First-principles data

GFN1-xTB (tight binding) predicts that SnSi3 [Pmn21, no. 31] (+3.6% [010]/[100] shear strain) has a strain energy per atom of 2.114 meV atom⁻¹ and a shear stress of 0.777 GPa.

DFT (PBEsol) gives Al3As2Sb [P3m1, no. 156] a direction-averaged hole mass mh (harmonic mean) of 0.270 mₑ, a Voigt–Reuss–Hill shear modulus of 33.62 GPa, a Young's modulus (Voigt–Reuss–Hill average) of 85.89 GPa, a stiffness matrix element C11 of 113.2 GPa and a stiffness matrix element C12 of 43.71 GPa.

DFT (PBE) predicts that Zr2NiSi4 [Cmcm, no. 63] has a formation energy per atom of -0.68 eV atom⁻¹.

GW (G₀W₀@PBE) gives antifluorite Na2S [Fm-3m] a computed band gap of 4.17 eV.

DFT (PBE) gives CoCuAl2 [P4/mmm, no. 123] a cell length a of 2.893 Å, a c of 5.974 Å, a volumetric mass density of 5.860 g/cm3, a nearest-neighbor distance averaged over all atoms of 2.505 Å, a shortest Co–X distance (X in the first shell) of 2.476 Å and a largest Co–ligand distance in the first coordination shell of 2.476 Å.

DFT (PBE) predicts that AuCuFe2P2 [P-4m2, no. 115] (lattice parameters set to AuCuFe2As2 values) has a net spin moment of 0.75 μ_B/atom.

DFT (PBEsol) predicts that Pb3SeTe2 [P-3m1, no. 164] has a V/N of 31.7 Å3/atom.

PET-OMat-S (machine-learned potential) gives VCoSi [F-43m, no. 216] a V/N of 13.3 Å3/atom. In experiments on VCoSi (Pnma), the volume is 12.23 Å³/atom (293 K, diffraction).

r2SCAN meta-GGA gives TaTi2C2Si [P3m1, no. 156] (+4.5% [1-100]/[11-20] shear strain) (remark: doubtful: the average over energy may be far from the value at the Fermi level itself, and can even change the other way) a density of electronic states g(E) within roughly 0.4 eV on either side of the Fermi level of 0.320 states/eV per atom.

GFN1-xTB (tight binding) gives w-BN [P63mc] (+2% biaxial strain in the (10-10) plane) (remark: without LO-TO splitting) an ω_max(Γ) of 1016 cm-1. Measurements on unstrained BN (hexagonal, AA' stacking, P63/mmc) find a highest zone-centre phonon of 1366 cm⁻¹ (Raman spectroscopy).

SevenNet-0+D3(BJ) (machine-learned potential) gives Sc6AlN7 [Immm] (remark: without LO-TO splitting) an ω_max(Γ) of 711 cm-1.

PET-OMat-S (machine-learned potential) predicts that In3GaAl2Sb6 [P3m1, no. 156] (-1.5% equibiaxial strain in (11-20)) has a V/N of 32.6 Å3/atom.

DFT (PBEsol) gives SiGe5N8 [Pm, no. 6] (+0.75% [010]/[001] shear strain) a nearest-neighbor distance averaged over all atoms of 1.806 Å, a shortest N–X distance (X in the first shell) of 1.739 Å and a largest N–ligand distance in the first coordination shell of 1.872 Å.

r2SCAN meta-GGA predicts that BaSrTi2O6 [Fm-3m] (at 20 GPa) has a volumetric mass density of 6.124 g/cm3, a nearest-neighbor distance averaged over all atoms of 2.077 Å and an average nearest-neighbor distance at the 6-coordinate Ti site of 1.918 Å.

BLYP gives Sn2GeSeTe2 [P-3m1, no. 164] (+1.6% equibiaxial strain in (0001)) a V/N of 32.6 Å3/atom.

r²SCAN+rVV10 predicts that CdAg [Pm-3m] has a stiffness matrix element C44 of 58.19 GPa and a Poisson's ratio (Voigt–Reuss–Hill average) of 0.391.

HSE06 hybrid DFT gives HgGaS2 [P-6m2, no. 187] a computed smallest valence-to-conduction band gap at the same k-point of 0.482 eV.

r2SCAN meta-GGA predicts that InAsO4 [Cmmm] has a direction-averaged hole mass mh (harmonic mean) of 1.510 mₑ.

GW (G₀W₀@PBE) gives ZrSi3O8 [C222, no. 21] a computed band gap of 6.57 eV.

PBE+D3(BJ) predicts that TaMoS4 [P-6m2, no. 187] has a formation energy per atom of -1.07 eV atom⁻¹.

r2SCAN meta-GGA gives Nb2WMo [Pmm2, no. 25] a computed band gap of 0.00 eV.

DFT (PBEsol) predicts that Sc3Al2BN6 [C2/m, no. 12] has an average nearest-neighbor distance at the 6-coordinate B site of 2.078 Å.

DFT (PBE) gives LuNi2B [P6222, no. 180] a cell length a of 5.005 Å and a c of 7.188 Å.

AM05 predicts that HfW2MoN4 [P-3m1, no. 164] has a computed band gap of 0.00 eV.